Simulation summary

formula & space group & system & expt. & method & remark & volume per atom [Å^3/atom] \\
\hline
InAlMo2O8 & P-3m1 & - & - & PET-OMAD-S (machine-learned potential) & - & 16.0 \\
B2 FeCo & - & - & volume = 11.66 Å³/atom (diffraction) & r²SCAN+rVV10 & - & 11.3 \\
Cd3SSe2 & #36 & - & - & SOGGA11 & - & 30.4 \\
ScInAl2N4 (scandium indium aluminum nitride) & #10 & under an applied pressure of 4 GPa & - & PET-MAD-S 1.6 (machine-learned potential) & - & 9.9 \\
TeS2 & P-3m1 & -1.5% biaxial strain in the (0001) plane & - & r²SCAN+D3(BJ) & - & 23.9 \\
CaLaCoCu & Amm2 & - & - & PBEsol & - & 21.6 \\
B4P2AsSb & #156 & - & - & PBEsol & - & 13.5 \\
Ba2RuZnO6 (barium ruthenium zinc oxide) & #225 & - & - & HSE06 & not the ground state & 13.1 \\
YPdP (yttrium palladium phosphide) & #194 & +2% (0001) biaxial strain & - & HSE06 & - & 19.1 \\
tetragonal YC2 & - & -1% (001) biaxial strain & unstrained YC2 (I4/mmm): volume = 13.95 Å³/atom (diffraction) & PBEsol & - & 13.2 \\
Nb2O5 & Pmmn & - & Nb2O5 (C2/c): volume = 11.91 Å³/atom (diffraction) & rVV10 & - & 14.4 \\
Rb2WOCl5 & I4mm & -0.75% uniaxial strain along [001] & - & HSE06 & - & 28.3 \\
LiInTe2 & R-3m & - & - & r2SCAN & - & 27.5 \\
2H-CuYO2 & - & - & - & PET-OMat-S (machine-learned potential) & - & 15.6 \\
LaPtI (lanthanum platinum iodide) & #164 & +2.25% (0001) biaxial strain & - & HSE06+D3 & - & 33.3 \\
VMoN (vanadium molybdenum nitride) & #74 & - & - & PBEsol & - & 11.0 \\
PdSe2Br6 & #2 & under an applied pressure of 3 GPa & - & rVV10 & - & 26.7 \\
Fe2CuPt intermetallic & #123 & - & - & BEEF-vdW & - & 13.2 \\
BaFBr & #62 & - & BaFBr (P4/nmm): volume = 25.20 Å³/atom (diffraction) & MS0 & - & 31.8 \\
AgCo2Al3 intermetallic & #123 & - & - & HSE06 & - & 12.9 \\
SrAg2Sn2 intermetallic & #139 & - & volume = 25.58 Å³/atom (diffraction) & PBEsol & - & 24.9 \\
LaOF & #216 & - & LaOF (R-3m): volume = 15.96 Å³/atom (diffraction) & PET-OMat-S (machine-learned potential) & - & 16.0 \\
PtRh2Cd & Cmmm & - & - & r²SCAN+SOC & - & 15.2 \\
ZrCu2In intermetallic & #47 & - & ZrCu2In (Fm-3m): volume = 16.15 Å³/atom (diffraction) & HSE06 & - & 17.1 \\